Computed values

Fe3Ge2Mo3 (R32) / DFT-LDA / density of states within about 0.4 eV of the Fermi level: 1.095 states/eV per atom / spin polarisation near the Fermi level: 0.51 % / largest spin moment on one atom: 1.045 μB
CrIr6Mo2Zn3 (Cmmm) / PBEsol+SOC / density of states within about 0.4 eV of the Fermi level: 0.617 states/eV per atom
CNb2Se2 (C2/m) / BEEF-vdW / density of states within about 0.4 eV of the Fermi level: 0.247 states/eV per atom
Pt3Se10SnZr (P3m1), at 1.5 GPa / LDA+SOC / density of states within about 0.4 eV of the Fermi level: 0.217 states/eV per atom
NbRu6Si4W (I4/mmm) / DFT (PBEsol) / density of states within about 0.4 eV of the Fermi level: 0.503 states/eV per atom
Gd3OZr (P-4m2), -1.5% uniaxial strain along [001] / DFT (PBEsol) / density of states within about 0.4 eV of the Fermi level: 1.056 states/eV per atom / highest zone-centre vibration of the computed cell: 411.7 cm⁻¹ / largest spin moment on one atom: 6.948 μB / energy relative to the unstrained cell: 1.228 meV/atom / uniaxial stress, positive in tension: -1.266 GPa
AgAu2BaCd (F222) / DFT (PBEsol) / density of states within about 0.4 eV of the Fermi level: 0.406 states/eV per atom
HfGeSe4 (I41/a), -1.2% uniaxial strain along [100] / r2SCAN meta-GGA / density of states within about 0.4 eV of the Fermi level: 0.221 states/eV per atom / energy relative to the unstrained cell: 1.079 meV/atom / uniaxial stress, positive in tension: -1.281 GPa
CrGe4V3Zr4 (C2/m) / r²SCAN+rVV10 / density of states within about 0.4 eV of the Fermi level: 0.470 states/eV per atom
FeTaTeSe2 (Pm) / rev-vdW-DF2 (remark: not the ground state) / density of states within about 0.4 eV of the Fermi level: 0.662 states/eV per atom / spin polarisation near the Fermi level: -27.64 % / largest spin moment on one atom: 2.324 μB
In2Ga2Sb3As (P4mm) / HSE06 hybrid DFT / density of states within about 0.4 eV of the Fermi level: 0.307 states/eV per atom
MoRu2IrAl2 (I4mm) / HSE06 hybrid DFT / density of states within about 0.4 eV of the Fermi level: 0.334 states/eV per atom
Sn2WMoSe8 (P3m1) / r²SCAN+rVV10 / density of states within about 0.4 eV of the Fermi level: 0.187 states/eV per atom
TaIrRhAl (R3m) / HSE06 hybrid DFT / density of states within about 0.4 eV of the Fermi level: 0.643 states/eV per atom
Cu4Si (I4/m) / DFT-LDA / density of states within about 0.4 eV of the Fermi level: 0.259 states/eV per atom
BeZnPb2Sb2As2 (P1) / optPBE-vdW / density of states within about 0.4 eV of the Fermi level: 0.210 states/eV per atom
Ga3GeMg6Si2 (C2), -2.4% biaxial strain in the (001) plane / BEEF-vdW / density of states within about 0.4 eV of the Fermi level: 0.214 states/eV per atom / energy relative to the unstrained cell: 9.552 meV/atom / mean in-plane stress, positive in tension: -3.200 GPa
Ag4CaHg2Sr5 (C2/m) / HSE06 hybrid DFT / density of states within about 0.4 eV of the Fermi level: 0.675 states/eV per atom
Co2RhNi3Mg6 (Immm) / vdW-DF-cx / density of states within about 0.4 eV of the Fermi level: 0.892 states/eV per atom
CSi3 (Pmmn) / MS-B86bl / density of states within about 0.4 eV of the Fermi level: 0.071 states/eV per atom
CrAu4 (C2/m), +4.5% biaxial strain in the (001) plane / HSE06 hybrid DFT / density of states within about 0.4 eV of the Fermi level: 0.303 states/eV per atom / largest spin moment on one atom: 4.123 μB / energy relative to the unstrained cell: 27.35 meV/atom / mean in-plane stress, positive in tension: 4.370 GPa [observed: unstrained CrAu4 (Au4X structure, I4/m): ordered moment = 3.2 μB (for Cr, literature magnetic measurement)]
Cd9InSb2 (P-3m1) / DFT (PBEsol) / density of states within about 0.4 eV of the Fermi level: 0.343 states/eV per atom
CoNi3Si8 (Pm-3m) / BEEF-vdW / density of states within about 0.4 eV of the Fermi level: 0.194 states/eV per atom
PdV (P2/m) / r2SCAN meta-GGA (remark: doubtful: the cells may differ in a second way, such as a distortion that only some of them made, so their differences needn't come from the stated change) / density of states within about 0.4 eV of the Fermi level: 0.944 states/eV per atom / highest zone-centre vibration of the computed cell: 256.8 cm⁻¹
AuS2 (Pa-3) / r²SCAN+SOC / density of states within about 0.4 eV of the Fermi level: 0.411 states/eV per atom
Ir3Nb (R-3m) / DFT (PBEsol) / density of states within about 0.4 eV of the Fermi level: 0.434 states/eV per atom / shear modulus (Hill average): 227.7 GPa / Young's modulus (Hill average): 561.0 GPa / highest zone-centre vibration of the computed cell: 223.4 cm⁻¹ / Poisson's ratio (Hill average): 0.232 / longitudinal speed of sound in a polycrystal: 5.861 km/s
AlGa5N5P (P3m1) / r²SCAN+SOC / density of states within about 0.4 eV of the Fermi level: 0.039 states/eV per atom
Bi2P6Sn3 (R3m) / DFT (PBEsol) / density of states within about 0.4 eV of the Fermi level: 0.280 states/eV per atom
CoLa2MnSi6 (Amm2) / r²SCAN+rVV10 / density of states within about 0.4 eV of the Fermi level: 0.436 states/eV per atom / energy of mixing from LaMnSi3 and LaCoSi3 in the I4mm structure: -5.460 meV/atom
Al3Fe4In3Mn2 (I4/mmm) / r2SCAN meta-GGA / density of states within about 0.4 eV of the Fermi level: 0.530 states/eV per atom / spin polarisation near the Fermi level: -44.86 % / largest spin moment on one atom: 3.491 μB
AlSe (Immm) / DFT-LDA / density of states within about 0.4 eV of the Fermi level: 0.396 states/eV per atom
alpha-titanium aluminium carbide 312 / DFT-LDA / density of states within about 0.4 eV of the Fermi level: 0.327 states/eV per atom